First-principles data

| compound | symmetry | theory | remark | result | experimental value |
|---|---|---|---|---|---|
| KNiO2 | P21/c | r2SCAN+U | - | energy of formation -1.20 eV/atom | - |
| Zr2FePd | Fm-3m | DFT-r2SCAN | - | shear modulus 39 GPa; Young's modulus 107 GPa | - |
| CsNa2YBi2 | P-4 | DFT-r2SCAN | - | density 4.81 g/cm³; energy above competing phases 31 meV/atom; cohesive energy 2.64 eV/atom | - |
| NiGeRuO5 | Pnma | r2SCAN+U | - | net moment 0.00 μB/atom | - |
| Mo2AlGe3 | P1 | DFT-r2SCAN | - | bulk modulus 178 GPa | - |
| Sc2Sn2O5 | Pc | r2SCAN+rVV10 | - | net moment 0.00 μB/atom | - |
| LuIrO4 | Cmc21 | DFT-r2SCAN | - | energy of formation -1.95 eV/atom | - |
| Sm16AsS15 | Im-3m | DFT-r2SCAN | 4f moments left out | net moment 0.00 μB/atom | - |
| MnP | P63/mmc | DFT-r2SCAN | - | bulk modulus 90 GPa | MnP (MnP-type orthorhombic, Pnma): bulk modulus = 116 GPa (high-pressure diffraction) |
| InAl2As3 | Imm2 | DFT-HSE06 | - | energy of formation -0.52 eV/atom | - |
| WMo4Fe | P4/mmm | DFT-r2SCAN | - | volume 15.1 Å³/atom | - |
| AlGe2N3 | Cc | DFT-r2SCAN | - | net moment 0.00 μB/atom | - |
| BaTiS3 | Pnma | r2SCANh | - | theoretical least direct gap 0.94 eV; theoretical band gap with spin-orbit coupling 0.90 eV; density 3.96 g/cm³; energy above competing phases -12 meV/atom | BaTiS3 (hexagonal room-temperature phase, P63cm): band gap = 0.3 eV (300 K, scanning tunnelling spectroscopy) |
| BaCr2SnS5 | P-1 | DFT-r2SCAN | - | net moment 0.00 μB/atom | - |
| LiBeN | F-43m | DFT-r2SCAN | - | density 2.44 g/cm³; energy above competing phases 168 meV/atom; cohesive energy 4.22 eV/atom | - |
| NbFeSi | Pnma | DFT-r2SCAN | - | net moment 0.00 μB/atom | - |
| Mg2Cd4Ge3 | Immm | r2SCAN+rVV10 | - | density 5.96 g/cm³; energy above competing phases 67 meV/atom; cohesive energy 2.40 eV/atom; states at Fermi level 0.14 per eV per atom | - |
| MnHf2TaN5 | P-1 | DFT-r2SCAN | - | largest atomic moment 3.70 μB; magnetisation 0.00 T; lead of parallel spins over the best other order -163 meV per magnetic atom | - |
| Ba2Sb2Te5 | Pnma | DFT-r2SCAN | - | density 5.57 g/cm³; energy above competing phases 56 meV/atom; cohesive energy 3.24 eV/atom | - |
| InC | Pc | r2SCAN+rVV10 | - | energy of formation 0.01 eV/atom | - |
| Y4GaN5 | R-3m | DFT-r2SCAN | - | volume 15.2 Å³/atom | - |
| CuGaO3 | C2/c | DFT-r2SCAN | - | theoretical band gap 0.96 eV | - |
| quadruple perovskite SmCu3Fe4O12 | - | UppASD on a fit to orders in HSE06 | - | Néel temperature that the spin dynamics takes 651 K; frequency of the highest magnons at 300 K 14.6 THz; width of the highest magnons' line at 300 K 1.3 THz | - |
| CaVO2 | R-3m | r2SCAN+U | - | largest atomic moment 2.20 μB; magnetisation 0.00 T; lead of parallel spins over the best other order -129 meV per magnetic atom | - |